rhombohedral CdPbAg₂Cl₆ (space group R3) / GGA-PBEsol / average high-frequency dielectric constant: 4.517 / mean long-wavelength refractive index: 2.125 / birefringence n∥ − n⊥ relative to the optic axis: -0.026
monoclinic LiNa₃Cl₂I₂ (space group C2) / r²SCAN+D3(BJ) / average high-frequency dielectric constant: 2.465 / mean long-wavelength refractive index: 1.570
monoclinic ScCsTe₂ (space group C2/c) / r²SCAN / average high-frequency dielectric constant: 4.280 / mean long-wavelength refractive index: 2.069
monoclinic Al₂ScBN₄ (space group Pm) / r²SCAN / average high-frequency dielectric constant: 5.308 / mean long-wavelength refractive index: 2.304
trigonal SrBaS₂O₈ (space group P3̄m1) / r²SCAN / average high-frequency dielectric constant: 2.358 / mean long-wavelength refractive index: 1.536 / birefringence n∥ − n⊥ relative to the optic axis: -0.010
monoclinic SnThCs₂S₄ (space group P2/m) / r²SCAN / average high-frequency dielectric constant: 5.458 / mean long-wavelength refractive index: 2.336
triclinic CdKSbBr₅Cl (space group P1) / r²SCAN / average high-frequency dielectric constant: 3.523 / mean long-wavelength refractive index: 1.877
tetragonal TiSi₃C₄ (space group P4̄m2) / AK13 / average high-frequency dielectric constant: 8.509 / mean long-wavelength refractive index: 2.917
cubic Cs₃SO₄F (space group P4̄3m) / GGA-PBEsol / average high-frequency dielectric constant: 2.475 / mean long-wavelength refractive index: 1.573 / birefringence n∥ − n⊥ relative to the optic axis: 0.000
RbCdYF6 (space group P312), on the lattice of RbCdBiF6 / r²SCAN+D3(BJ)-ATM / average high-frequency dielectric constant: 1.951 / mean long-wavelength refractive index: 1.397 / birefringence n∥ − n⊥ relative to the optic axis: -0.065
rhombohedral MoY₆O₁₂ (space group R3̄), uniaxial strain ∥ [112̄0]: +1.5% / r²SCAN+D3(BJ) / average high-frequency dielectric constant: 4.455 / mean long-wavelength refractive index: 2.111
monoclinic CaGe₄O₉ (space group C2) / r²SCAN+D3(BJ)-ATM / average high-frequency dielectric constant: 3.275 / mean long-wavelength refractive index: 1.810
trigonal RhLiS₂ (space group P3̄m1) / DFT-LDA (remark: doubtful) / average high-frequency dielectric constant: 15.42 / mean long-wavelength refractive index: 3.927
Ag4Zn2Si2Se3S5 (space group P1), +3% uniaxial strain along [100] / GGA-PBEsol (remark: doubtful) / average high-frequency dielectric constant: 7.380 / mean long-wavelength refractive index: 2.717
monoclinic BiSb₃O₈ (space group C2), +3% biaxial strain in (001), no Poisson relaxation / r²SCAN+D4 / average high-frequency dielectric constant: 4.896 / mean long-wavelength refractive index: 2.213
trigonal PtAgKF₆ (space group P312), lattice fixed to that of RbAgPtF₆ / r²SCAN+D3(BJ)-ATM / average high-frequency dielectric constant: 2.212 / mean long-wavelength refractive index: 1.487 / birefringence n∥ − n⊥ relative to the optic axis: -0.131
monoclinic InCa₂SbO₆ (space group C2/m), ε_biax = +0.8% in the (100) plane / r²SCAN+D3(BJ)-ATM / average high-frequency dielectric constant: 3.888 / mean long-wavelength refractive index: 1.972
monoclinic CdNa₂GeTe₂Se₂ (space group C2) / GGA-PBEsol (remark: doubtful) / average high-frequency dielectric constant: 8.732 / mean long-wavelength refractive index: 2.955
rhombohedral Cd₃MgSe₃S (space group R3m) / GGA-PBEsol (remark: doubtful) / average high-frequency dielectric constant: 6.530 / mean long-wavelength refractive index: 2.555
MgPb2S2Se (space group I4/mmm) / HLE16 / average high-frequency dielectric constant: 8.365 / mean long-wavelength refractive index: 2.892
monoclinic ordered Al₁.₅Ga₀.₅Se₃ (space group Cm) / GGA-PBEsol / average high-frequency dielectric constant: 5.559 / mean long-wavelength refractive index: 2.358
orthorhombic MgSiN₂, uniaxial strain ∥ [100]: -2.4% / r²SCAN+D3(BJ) / average high-frequency dielectric constant: 4.078 / mean long-wavelength refractive index: 2.019
tetragonal NaFrTe (space group P4/nmm) / GGA-PBEsol / average high-frequency dielectric constant: 4.793 / mean long-wavelength refractive index: 2.189 / birefringence n∥ − n⊥ relative to the optic axis: -0.026
Cs4Au2PAs (space group Amm2) / GGA-PBEsol (remark: doubtful) / average high-frequency dielectric constant: 7.566 / mean long-wavelength refractive index: 2.751
rhombohedral Al₂BaB₂O₇ (space group R32) / r²SCAN+D3(BJ) / average high-frequency dielectric constant: 2.411 / mean long-wavelength refractive index: 1.553 / birefringence n∥ − n⊥ relative to the optic axis: -0.076 [observed: electronic permittivity = 2.46 (in the basal plane, square of the refractive index at the longest measured wavelength)]
K2TaNbO6 (space group Imm2) / GGA-PBEsol / average high-frequency dielectric constant: 5.588 / mean long-wavelength refractive index: 2.364 [observed: KTa0.5Nb0.5O3 (alloy): refractive index = 2.275 (film, at 488 nm)]
LiCd2AlS4 (space group I-42m) / AK13 / average high-frequency dielectric constant: 4.058 / mean long-wavelength refractive index: 2.014 / birefringence n∥ − n⊥ relative to the optic axis: 0.016
orthorhombic ZrGeO₄ (space group Cmmm) / HLE16 / average high-frequency dielectric constant: 4.470 / mean long-wavelength refractive index: 2.114
orthorhombic MgPb₂SSe₂ (space group Imm2), +1.5% [100] uniaxial strain, lateral dimensions fixed / GGA-PBEsol (remark: doubtful) / average high-frequency dielectric constant: 13.62 / mean long-wavelength refractive index: 3.691
GeGaSbSe (space group P3m1) / EV93 (remark: doubtful) / average high-frequency dielectric constant: 10.54 / mean long-wavelength refractive index: 3.246
monoclinic ordered CdI₁.₅Cl₁.₅ (space group C2) / GGA-PBEsol / average high-frequency dielectric constant: 3.372 / mean long-wavelength refractive index: 1.836
monoclinic BiLuO₄ (space group C2/c) / GGA-PBEsol (remark: doubtful) / average high-frequency dielectric constant: 7.368 / mean long-wavelength refractive index: 2.714